DFT results

[DFT (PBE)] BaSrNb2O6 (P4/mmm): density of states within about 0.4 eV of the Fermi energy = 0.232 states/eV per atom
[HSE03] Pb3BaHF7 (Amm2): calculated band gap Eg = 4.26 eV
[DFT (PBEsol)] Cs2ReCl6 (cesium hexachlororhenate) (Fm-3m): cell parameter a = 10.21 Å; vs measured: a = 10.255 Å (diffraction)
[DFT (PBEsol)] Ga6InAlN8 (P-42m): cell parameter a = 4.544 Å, length of lattice vector c = 9.071 Å
[PET-OMat-S (machine-learned potential)] MgCo6Si5Ge (P-6m2) (remark: doubtful: the cell and its end members may not have kept one structure): mixing enthalpy with respect to P6/mmm MgCo6Ge6 and P6/mmm MgCo6Si6 = 12.97 meV atom⁻¹
[DFT (PBE)] rock-salt LiBr (Fm-3m), (001) surface, 8.3 Å film: E_vac − E_VBM = 6.60 eV
[PBE+D3(BJ)] WVSe4 (P-6m2), neutral antisite vanadium on the W sublattice, supercell size: 24 atoms: mean outward relaxation of the nearest neighbours around the defect = -0.049 Å, largest displacement of a host atom = 0.049 Å
[DFT (PBEsol)] Sb2Te3 (antimony telluride) (Immm), (010) surface plane, 12.5 Å thick layer: work function Φ = 4.30 eV; vs measured: Sb2Te3 (R-3m): work function = 4.45 eV (bulk material value)